We ran r2SCAN+rVV10 on NpTe [Fm-3m, cubic] and found that its shear modulus is 31.2 GPa, its elastic modulus is 80.4 GPa, its negative ratio of transverse to axial strain is 0.29, its density ρ is 9.82 g/cc, its bulk modulus is 63.1 GPa and its elastic anisotropy index Aᵁ is 6.0. Experimentally, it has a bulk modulus of 62 GPa.
We ran DFT-r2SCAN on HfCuAuIn [F-43m, cubic] and found that its shear modulus is 34.8 GPa, its elastic modulus is 96.6 GPa, its negative ratio of transverse to axial strain is 0.39, its density ρ is 13 g/cc, its bulk modulus is 141 GPa and its elastic anisotropy index Aᵁ is 3.6.
When C4H8Cl2O2Sn [P2_1/c, monoclinic] is calculated with r2SCAN+rVV10, the shear modulus is 5.7 GPa, the elastic modulus is 14.9 GPa, the negative ratio of transverse to axial strain is 0.30, the density ρ is 2.28 g/cc, the bulk modulus is 12.1 GPa and the elastic anisotropy index Aᵁ is 3.6.
We ran DFT-r2SCAN on CsRb3Cd2Pb2 [Pm] and found that its shear modulus is 5.7 GPa, its elastic modulus is 14.8 GPa, its negative ratio of transverse to axial strain is 0.30, its density ρ is 4.81 g/cc, its bulk modulus is 12.0 GPa and its elastic anisotropy index Aᵁ is 1.7.
We ran DFT-r2SCAN on KYMo2O8 [Pbcn] and found that its shear modulus is 18.4 GPa, its elastic modulus is 46.8 GPa, its negative ratio of transverse to axial strain is 0.28, its density ρ is 4.00 g/cc, its bulk modulus is 30.2 GPa and its elastic anisotropy index Aᵁ is 1.5. As measured, KYMo2O8 (Pbcn) has a density of 4.1 g/cm³ (orthorhombic, directly measured).
We ran DFT-r2SCAN on NbV2Ga4 [I4/mmm, tetragonal] and found that its shear modulus is 95.7 GPa, its elastic modulus is 233 GPa, its negative ratio of transverse to axial strain is 0.22, its density ρ is 7.50 g/cc, its bulk modulus is 137 GPa and its elastic anisotropy index Aᵁ is 0.31.
We ran DFT-r2SCAN on FeRh8Pt2 [C2/m, monoclinic] and found that its shear modulus is 135 GPa, its elastic modulus is 345 GPa, its negative ratio of transverse to axial strain is 0.28, its density ρ is 13.8 g/cc, its bulk modulus is 266 GPa and its elastic anisotropy index Aᵁ is 0.37.
We ran DFT-r2SCAN on Sc2ZnIn3 [Fmmm] and found that its shear modulus is 45.3 GPa, its elastic modulus is 113 GPa, its negative ratio of transverse to axial strain is 0.25, its density ρ is 6.51 g/cc, its bulk modulus is 74.5 GPa and its elastic anisotropy index Aᵁ is 0.09.
We ran DFT-r2SCAN on FeNiPt4 [Cmmm] and found that its shear modulus is 96.9 GPa, its elastic modulus is 257 GPa, its negative ratio of transverse to axial strain is 0.32, its density ρ is 17.6 g/cc, its bulk modulus is 242 GPa and its elastic anisotropy index Aᵁ is 0.44.
When CH7CuN9 [C2/c] is calculated with r2SCAN+rVV10, the shear modulus is 13.3 GPa, the elastic modulus is 34.7 GPa, the negative ratio of transverse to axial strain is 0.31, the density ρ is 2.16 g/cc, the bulk modulus is 23.9 GPa and the elastic anisotropy index Aᵁ is 3.7.
When La6AlSi2 [Immm, orthorhombic] is calculated with DFT-r2SCAN, the shear modulus is 23.2 GPa, the elastic modulus is 58.7 GPa, the negative ratio of transverse to axial strain is 0.26, the density ρ is 5.50 g/cc, the bulk modulus is 41.4 GPa and the elastic anisotropy index Aᵁ is 0.12.
We ran DFT-r2SCAN on MoFeNi2 [I4/mmm] and found that its shear modulus is 91.9 GPa, its elastic modulus is 241 GPa, its negative ratio of transverse to axial strain is 0.31, its density ρ is 9.34 g/cc, its bulk modulus is 212 GPa and its elastic anisotropy index Aᵁ is 1.7.